Simulation summary

Mn2AuZn in P4/mmm, +2.25% shear strain between [001] and [110]
functional: DFT-PBEsol
density of states within about 0.4 eV of the Fermi level: 0.610 states/eV per atom
largest spin moment on one atom: 3.488 μB
energy relative to the unstrained cell: 1.970 meV/atom
shear stress: 1.953 GPa

Ba2CaWS6 in I4/m, +3% biaxial strain in the (100) plane, other dimensions held
functional: DFT-PBEsol
mean in-plane stress, positive in tension: 3.638 GPa

hexagonal YAgO2 in P6_3/mmc
functional: WC
formation energy: -2.45 eV per atom

Cu2ZnZrS4 in I-4
functional: revPBE
electron effective mass: 0.66 electron masses

Ga2AlAsSb2 in Imm2, -1% biaxial strain in the (001) plane
functional: DFT (r2SCAN)
volume: 26.6 Å³ per atom

TiVO4 in P21/c, -1% biaxial strain in the (001) plane
functional: DFT-PBEsol
magnetic moment: 0.17 μB per atom

fluorite-type LaH2 in Fm-3m
functional: DFT (r2SCAN)
volume: 15.1 Å³ per atom
observed: volume 15.17 Å³/atom (diffraction)

tetragonal BaAg2Se2 in I4/mmm, -2% biaxial strain in the (001) plane
functional: DFT-PBE
strain normal to the (001) plane: 1.772 %

Sc2TeO6 in R-3
functional: MACE-MPA-0 (machine-learned potential)
remark: without LO-TO splitting
highest zone-center phonon: 781 cm⁻¹

tetragonal ordered Ga0.5Al0.5N in P4/mmm, -3% uniaxial strain along [001]
functional: DFT-PBE
remark: without LO-TO splitting
highest zone-center phonon: 688 cm⁻¹

Sr2PdHgO4 in P4/mmm
functional: SevenNet-0 (machine-learned potential)
formation energy: -1.52 eV per atom

rhombohedral Zr2VWMn4 in R-3m
functional: AM05
density of states within about 0.2 eV of the Fermi level: 0.634 states/eV per atom

orthorhombic SnGeSeTe in Pmn2_1, +3% biaxial strain in the (010) plane
functional: rev-vdW-DF2
electron effective mass: 0.29 electron masses

tetragonal WNiGe in P4/nmm
functional: DFT-PBE
density: 12.62 g/cm³
mean distance to the nearest neighbour: 2.437 Å
lattice constant a: 3.512 Å
lattice constant c: 6.722 Å
mean distance from the W site to its 13 nearest neighbours: 2.891 Å

ZnGeN2 in R3m
functional: DFT-PBEsol
lattice constant a: 3.183 Å
lattice constant c: 15.76 Å
density: 5.981 g/cm³
mean distance to the nearest neighbour: 1.873 Å
longest distance from N to its first shell of neighbours: 2.080 Å

TiNbRu4Al2 in R-3m, -1% biaxial strain in the (0001) plane
functional: DFT (LDA)
density of states within about 0.2 eV of the Fermi level: 0.541 states/eV per atom